[rVV10] Sn2Ge5Si in R3m, No. 160: calculated energy gap = 0.00 eV
[SevenNet-0+D3(BJ) (machine-learned potential)] orthorhombic perovskite barium titanate: V/N = 13.1 Å^3/atom; vs measured: volume 12.87 Å³/atom (diffraction)
[PET-OMat-S (machine-learned potential)] TiGeSi in F222, No. 22, -1.5% strain applied along the [001] axis: V/N = 15.1 Å^3/atom
[PBE] Zn2NBr, ultrathin sheet, isotropic in-plane strain of +2%: mean nearest-neighbour distance = 2.121 angstrom, out-of-plane distance between the outermost atoms = 3.624 angstrom, shortest Zn–X distance (X in the first shell) = 1.905 angstrom, distance from Zn to its farthest first-shell neighbor = 2.090 angstrom
[HSE06@PBE] In3AlP3As in Amm2, No. 38: calculated energy gap = 1.67 eV
[PBE] Ga4P3As in R3m, No. 160: calculated Eg^dir = 1.021 eV
[PBEsol] SnPI in Cm: electron effective mass = 0.23 mₑ
[rSCAN] SrCaSn2O6 in Fm-3m, No. 225 (remark: doubtful): hole effective mass (harmonic mean over directions) = 1.029 mₑ
[PBEsol] MnFe5 in P-3m1, No. 164: net magnetic moment μ = 1.90 μ_B/atom
[PBE] B2 YZn in Pm-3m, No. 221: V/N = 23.0 Å^3/atom; vs measured: volume 22.90 Å³/atom (diffraction)
[SevenNet-0 (machine-learned potential)] KLiNb2Se4 in P-3m1, No. 164: Hill-averaged shear modulus GH = 27.59 GPa, isotropic Young's modulus in the Voigt–Reuss–Hill (VRH) scheme = 72.41 GPa, elastic tensor component C11 = 120.0 GPa, elastic tensor component C12 = 65.59 GPa, elastic tensor component C13 = 27.88 GPa, elastic tensor component C33 = 105.5 GPa
[PBEsol] TiVO4 in P2_1/c, No. 14 (remark: doubtful): average DOS within approximately ±0.4 eV of the Fermi level = 0.416 states/eV per atom, spin polarisation of the electronic states near the Fermi level = 78.25 %
[r2SCAN] cadmium chloride (CdCl2) in R-3m, No. 166, +2% strain applied along the [11-20] axis: calculated energy gap = 3.82 eV; vs measured: unstrained CdCl2 (R-3m): band gap 6.4 eV (single crystal, near-normal-incidence reflectance)
[PBE] CdZnSSe in P3m1, No. 156: electron effective mass = 0.11 mₑ
[PBE+D3(BJ)] Ga4TeSeS2 in P3m1, No. 156, -1% strain applied along the [1-100] axis (remark: doubtful: the gap is so narrow that the bands may be crossed or inverted): calculated Eg^dir = 0.034 eV
[rSCAN] hexagonal close-packed zirconium: V/N = 23.4 Å^3/atom; vs measured: volume 23.28 Å³/atom (diffraction)
[PBE] Sn5Si7 in P3m1, No. 156, -1.6% (10-10) biaxial strain: strain energy = 4.094 meV per atom, half-trace of the in-plane stress tensor (compression negative) = -1.851 GPa
[PET-OMat-S (machine-learned potential)] ZrTiSi4 in F222, No. 22, +0.8% strain applied along the [010] axis: V/N = 15.6 Å^3/atom
[LDA] cubic perovskite cesium cadmium fluoride in Pm-3m, No. 221, (111)-plane biaxial strain: +3%, cell clamped out of plane: strain energy = 14.84 meV per atom, half-trace of the in-plane stress tensor (compression negative) = 4.370 GPa
[rev-vdW-DF2] monoclinic gallium(III) sulfide in Cc, No. 9: electron effective mass = 0.24 mₑ
[RPBE] zinc-blende ZnSe in F-43m, +2% biaxial strain in the (001) plane: strain energy = 3.776 meV per atom, half-trace of the in-plane stress tensor (compression negative) = 1.161 GPa
[PBE] HfPdSi in Pnma, No. 62, applied [001]–[010] shear of +2.25%: strain energy = 2.549 meV per atom, stress in shear = 2.236 GPa
[PBE] Cu2TaNbS6 in Pmc21, +1.6% uniaxial strain along [010]: electron effective mass = 1.05 mₑ
[WC] TiSiC2 in R3m (remark: doubtful): electron effective mass = 0.76 mₑ
[PBE] W2NbC3 in Immm, No. 71: average DOS within approximately ±0.2 eV of the Fermi level = 0.453 states/eV per atom
[PBE] PdAg5Sn2 in Pmm2, No. 25, +2% (100) biaxial strain: cell length a = 4.700 angstrom, b-axis length = 6.089 angstrom, unit-cell edge length c = 5.374 angstrom, density ρ = 9.536 g/cm^3, mean nearest-neighbour distance = 2.892 angstrom, shortest Pd–X distance (X in the first shell) = 2.825 angstrom
[LDA] MnFeCo4Ni2 in P3m1, No. 156, -1% (0001) biaxial strain: net magnetic moment μ = 0.96 μ_B/atom
[PET-MAD-S 1.6 (machine-learned potential)] Cs4PtPdF12 in R-3m: lowest optical-branch frequency at the BZ center (negative for an imaginary mode) = 39.85 1/cm
[LDA] SrPd2Ge2 in I4/mmm, at 8 GPa: V/N = 17.6 Å^3/atom
[PBE+D3(BJ)] 3R-tungsten disulfide, applied [1-100]–[0001] shear of +2.4% (remark: without LO-TO splitting): highest-frequency Γ mode without LO–TO splitting = 433 1/cm; vs measured: unstrained WS2 (P63/mmc): highest zone-centre phonon 438.3 cm⁻¹ (powder, 300 K, infrared reflectance)
[r2SCAN] HfTiTaN3 in P3m1 (remark: doubtful: it includes the strain energy of another functional's geometry): heat of formation = -1.59 eV per atom
[PBE] LiAgF2 in I-42d, No. 122 (remark: doubtful: it includes the strain energy of another functional's geometry): total energy with respect to the Cm structure = -4.15 meV per atom